DFT results

We ran PET-OMat-S (machine-learned potential) on Mg3SSe2 (space group I-4m2) and found that its Hill-averaged shear modulus GH is 16.45 GPa, its E_VRH is 44.29 GPa, its elastic stiffness constant C11 is 75.21 GPa, its elastic stiffness constant C12 is 27.63 GPa, its elastic stiffness constant C13 is 41.40 GPa and its elastic stiffness constant C33 is 60.26 GPa. When LuScPBi (space group P2/m) (SL with (m, n) = (1, 1)) is calculated with PET-OMat-S (machine-learned potential), the Hill-averaged shear modulus GH is 23.11 GPa, the E_VRH is 62.60 GPa, the polycrystalline Poisson's ratio ν (Hill average) is 0.354, the aggregate compressional wave velocity VP is 3.584 km/s, the vt (polycrystal) is 1.702 km/s and the Debye temperature (elastic) is 197.8 K. We ran PET-MAD-S 1.6 (machine-learned potential) on HfZrTi2N2 (space group Pm) (SL with (m, n) = (1, 1)) and found that its Hill-averaged shear modulus GH is 111.9 GPa, its E_VRH is 277.7 GPa and its maximum zone-centre vibrational frequency of the computational cell is 566.2 cm^-1. We ran EAM (force field) on FePtNi2 (space group Pmm2) and found that its Hill-averaged shear modulus GH is 55.07 GPa, its E_VRH is 150.0 GPa, its maximum zone-centre vibrational frequency of the computational cell is 289.8 cm^-1, its polycrystalline Poisson's ratio ν (Hill average) is 0.362, its aggregate compressional wave velocity VP is 4.409 km/s and its vt (polycrystal) is 2.052 km/s. We ran MACE-MPA-0 (machine-learned potential) on Cd2MgZnO4 (space group P-4m2) (SL with (m, n) = (1, 1)) and found that its Hill-averaged shear modulus GH is 28.28 GPa, its E_VRH is 77.69 GPa, its elastic stiffness constant C11 is 157.0 GPa, its elastic stiffness constant C12 is 56.13 GPa, its elastic stiffness constant C13 is 92.77 GPa and its elastic stiffness constant C33 is 124.4 GPa. We ran MACE-MPA-0 (machine-learned potential) on TiPd2NiSi4 (space group Pm) and found that its Hill-averaged shear modulus GH is 45.53 GPa, its E_VRH is 122.4 GPa and its maximum zone-centre vibrational frequency of the computational cell is 327.2 cm^-1. When CoNiSi2Ge2 (space group R-3m) (4 + 4 superlattice) is calculated with MACE-MPA-0 (machine-learned potential), the Hill-averaged shear modulus GH is 49.82 GPa, the E_VRH is 134.4 GPa, the elastic stiffness constant C11 is 213.8 GPa, the elastic stiffness constant C12 is 114.3 GPa, the elastic stiffness constant C13 is 112.4 GPa and the elastic stiffness constant C33 is 228.3 GPa. When Ag5CuInSn (space group Pmm2) (SL with (m, n) = (1, 1)) is calculated with PET-MAD-S 1.6 (machine-learned potential), the Hill-averaged shear modulus GH is 24.01 GPa, the E_VRH is 65.67 GPa and the maximum zone-centre vibrational frequency of the computational cell is 164.4 cm^-1. We ran PET-OMat-S (machine-learned potential) on Pb3CdSe2S2 (space group R-3m) (4 + 4 superlattice) and found that its Hill-averaged shear modulus GH is 16.87 GPa, its E_VRH is 45.66 GPa, its elastic stiffness constant C11 is 68.66 GPa, its elastic stiffness constant C12 is 44.64 GPa, its elastic stiffness constant C13 is 41.01 GPa and its elastic stiffness constant C33 is 77.39 GPa. We ran SevenNet-0 (machine-learned potential) on Co2Pd2GeSi3 (space group Pm) and found that its Hill-averaged shear modulus GH is 45.51 GPa, its E_VRH is 125.3 GPa and its maximum zone-centre vibrational frequency of the computational cell is 394.7 cm^-1. When Mg2ZnCdO4 (space group P-4m2) (SL with (m, n) = (1, 1)) is calculated with MACE-MPA-0 (machine-learned potential), the Hill-averaged shear modulus GH is 35.42 GPa, the E_VRH is 95.48 GPa, the elastic stiffness constant C11 is 169.8 GPa, the elastic stiffness constant C12 is 52.32 GPa, the elastic stiffness constant C13 is 92.34 GPa and the elastic stiffness constant C33 is 128.2 GPa. We ran SevenNet-0+D3(BJ) (machine-learned potential) on AlInGa2SbAs3 (space group R3m) (SL with (m, n) = (1, 1)) and found that its Hill-averaged shear modulus GH is 18.41 GPa, its E_VRH is 49.61 GPa, its elastic stiffness constant C11 is 79.30 GPa, its elastic stiffness constant C12 is 39.37 GPa, its elastic stiffness constant C13 is 38.68 GPa and its elastic stiffness constant C33 is 98.93 GPa. When LiCuTa2O6 (space group R-3) (SL with (m, n) = (2, 2)) is calculated with SevenNet-0+D3(BJ) (machine-learned potential), the Hill-averaged shear modulus GH is 71.88 GPa, the E_VRH is 190.5 GPa, the polycrystalline Poisson's ratio ν (Hill average) is 0.325, the aggregate compressional wave velocity VP is 5.876 km/s, the vt (polycrystal) is 2.991 km/s and the Debye temperature (elastic) is 449.8 K. When Cd2Pb2SSeTe2 (space group Pm) (SL with (m, n) = (1, 1)) is calculated with MACE-MPA-0 (machine-learned potential), the Hill-averaged shear modulus GH is 8.42 GPa, the E_VRH is 20.96 GPa and the maximum zone-centre vibrational frequency of the computational cell is 252.5 cm^-1. We ran PET-OMat-S (machine-learned potential) on Ti2PI (space group P-6m2) and found that its Hill-averaged shear modulus GH is 59.83 GPa, its E_VRH is 145.7 GPa, its elastic stiffness constant C11 is 156.7 GPa, its elastic stiffness constant C12 is 54.54 GPa, its elastic stiffness constant C13 is 45.71 GPa and its elastic stiffness constant C33 is 169.5 GPa. We ran MACE-MPA-0 (machine-learned potential) on BaNi2AsP (space group Cmmm) (SL with (m, n) = (1, 1)) and found that its Hill-averaged shear modulus GH is 29.21 GPa and its E_VRH is 76.12 GPa. We ran SevenNet-l3i5 (machine-learned potential) on Hf2SiGeO8 (space group Cmmm) (SL with (m, n) = (1, 1)) and found that its Hill-averaged shear modulus GH is 118.4 GPa, its E_VRH is 301.8 GPa, its polycrystalline Poisson's ratio ν (Hill average) is 0.275, its aggregate compressional wave velocity VP is 7.114 km/s, its vt (polycrystal) is 3.964 km/s and its Debye temperature (elastic) is 595.2 K. We ran MACE-MPA-0 (machine-learned potential) on Ta2HfNbV2C4 (space group Pc) (SL with (m, n) = (2, 2)) and found that its Hill-averaged shear modulus GH is 111.4 GPa, its E_VRH is 291.3 GPa, its polycrystalline Poisson's ratio ν (Hill average) is 0.307, its aggregate compressional wave velocity VP is 6.155 km/s, its vt (polycrystal) is 3.246 km/s and its Debye temperature (elastic) is 468.1 K. When Al2Ga2P2AsSb (space group P-4) (SL with (m, n) = (2, 2)) is calculated with GFN1-xTB (tight binding), the Hill-averaged shear modulus GH is 30.92 GPa, the E_VRH is 79.93 GPa, the polycrystalline Poisson's ratio ν (Hill average) is 0.293, the Vickers hardness HV from an empirical formula is 4.668 GPa, the aggregate compressional wave velocity VP is 5.090 km/s and the vt (polycrystal) is 2.756 km/s. When B2 KCl is calculated with LDA, the Hill-averaged shear modulus GH is 16.06 GPa, the E_VRH is 40.74 GPa, the elastic stiffness constant C11 is 63.20 GPa, the elastic stiffness constant C12 is 12.29 GPa, the elastic stiffness constant C44 is 11.70 GPa and the polycrystalline Poisson's ratio ν (Hill average) is 0.268. As measured, KCl (Fm-3m) has a shear modulus of 10.2 GPa (polycrystal, 99% dense). As measured, KCl (NaCl structure, Fm-3m) has a Young's modulus of 24.25 GPa (polycrystal, 298 K, Voigt-Reuss-Hill average of single-crystal constants, from single-crystal elastic constants). As measured, KCl (sylvite, Fm-3m) has a Poisson's ratio of 0.27 (isotropic polycrystal average). When AlGaP2 (space group P-4m2) (SL with (m, n) = (3, 3)) is calculated with GFN1-xTB (tight binding), the Hill-averaged shear modulus GH is 37.72 GPa, the E_VRH is 95.80 GPa, the polycrystalline Poisson's ratio ν (Hill average) is 0.270, the Vickers hardness HV from an empirical formula is 5.696 GPa, the aggregate compressional wave velocity VP is 6.314 km/s and the vt (polycrystal) is 3.545 km/s. When PdCo4 (space group C2/m) is calculated with MACE-MPA-0 (machine-learned potential), the Hill-averaged shear modulus GH is 93.84 GPa, the E_VRH is 240.6 GPa, the maximum zone-centre vibrational frequency of the computational cell is 223.1 cm^-1, the polycrystalline Poisson's ratio ν (Hill average) is 0.282, the aggregate compressional wave velocity VP is 5.704 km/s and the vt (polycrystal) is 3.143 km/s. When zinc-blende GaAs (space group F-43m) is calculated with GGA-PBEsol, the Hill-averaged shear modulus GH is 43.23 GPa, the E_VRH is 107.4 GPa, the elastic stiffness constant C11 is 109.5 GPa, the elastic stiffness constant C12 is 49.22 GPa, the elastic stiffness constant C44 is 55.03 GPa and the polycrystalline Poisson's ratio ν (Hill average) is 0.242. In the lab, it shows a shear modulus of 46.6 GPa, a Young's modulus of 118 GPa, a C11 of 122.1 GPa (298 K), a C12 of 53.8 GPa (zincblende, 300 K, recommended value), a C44 of 59.4 GPa (zinc blende, 300 K) and a Poisson's ratio of 0.24. We ran EAM (force field) on FePdNi2 (space group P4/mmm) and found that its Hill-averaged shear modulus GH is 52.28 GPa, its E_VRH is 140.1 GPa, its elastic stiffness constant C11 is 182.2 GPa, its elastic stiffness constant C12 is 132.2 GPa, its elastic stiffness constant C13 is 127.1 GPa and its elastic stiffness constant C33 is 178.8 GPa. When WMoN2 (space group P6_3/mmc) is calculated with MACE-MPA-0 (machine-learned potential), the Hill-averaged shear modulus GH is 214.9 GPa, the E_VRH is 555.0 GPa, the elastic stiffness constant C11 is 721.7 GPa, the elastic stiffness constant C12 is 336.8 GPa, the elastic stiffness constant C13 is 246.4 GPa and the elastic stiffness constant C33 is 895.6 GPa. We ran PET-OMAD-S (machine-learned potential) on Pd2SiGe (space group P2_1/c) (SL with (m, n) = (2, 2)) and found that its Hill-averaged shear modulus GH is 50.90 GPa, its E_VRH is 136.8 GPa, its polycrystalline Poisson's ratio ν (Hill average) is 0.344, its aggregate compressional wave velocity VP is 4.985 km/s, its vt (polycrystal) is 2.434 km/s and its Debye temperature (elastic) is 329.0 K. We ran PET-OMAD-S (machine-learned potential) on Li2InAs (space group P4/mmm) and found that its Hill-averaged shear modulus GH is 16.84 GPa, its E_VRH is 44.41 GPa, its elastic stiffness constant C11 is 55.66 GPa, its elastic stiffness constant C12 is 42.11 GPa, its elastic stiffness constant C13 is 33.65 GPa and its elastic stiffness constant C33 is 44.19 GPa. We ran BLYP on Cu6PdRhN2 (space group P4/mmm) (SL with (m, n) = (1, 1)) and found that its Hill-averaged shear modulus GH is 56.95 GPa and its E_VRH is 151.6 GPa. When ZrSnS3Te (space group P2) (SL with (m, n) = (2, 2)) is calculated with PET-OMAD-S (machine-learned potential), the Hill-averaged shear modulus GH is 5.60 GPa, the E_VRH is 14.18 GPa, the polycrystalline Poisson's ratio ν (Hill average) is 0.265, the aggregate compressional wave velocity VP is 2.110 km/s, the vt (polycrystal) is 1.193 km/s and the Debye temperature (elastic) is 126.5 K. We ran PET-MAD-S 1.6 (machine-learned potential) on Cd3ZnS2Te2 (space group Pm) and found that its Hill-averaged shear modulus GH is 17.29 GPa, its E_VRH is 46.42 GPa, its maximum zone-centre vibrational frequency of the computational cell is 272.7 cm^-1, its polycrystalline Poisson's ratio ν (Hill average) is 0.342, its aggregate compressional wave velocity VP is 3.697 km/s and its vt (polycrystal) is 1.811 km/s. When rutile SnO2 is calculated with RPBE, the Hill-averaged shear modulus GH is 80.94 GPa, the E_VRH is 207.1 GPa, the elastic stiffness constant C11 is 192.6 GPa, the elastic stiffness constant C12 is 122.2 GPa, the elastic stiffness constant C13 is 116.5 GPa and the elastic stiffness constant C33 is 355.2 GPa. In experiments on it, the shear modulus is 101 GPa (single crystal, Voigt-Reuss-Hill average of ultrasonic elastic constants), the Young's modulus is 230 GPa (typical, dense ceramic), the C11 is 261.7 GPa (cassiterite (rutile structure), 298 K), the C12 is 177 GPa (single crystal, ultrasonic pulse superposition), the C13 is 156 GPa (single crystal, ultrasonic pulse superposition) and the C33 is 449 GPa (single crystal, ultrasonic pulse superposition). We ran PET-OMat-S (machine-learned potential) on Ru4CuNi (space group P-3m1) (SL with (m, n) = (1, 1)) and found that its Hill-averaged shear modulus GH is 110.8 GPa, its E_VRH is 286.1 GPa, its elastic stiffness constant C11 is 428.0 GPa, its elastic stiffness constant C12 is 156.7 GPa, its elastic stiffness constant C13 is 122.5 GPa and its elastic stiffness constant C33 is 396.4 GPa.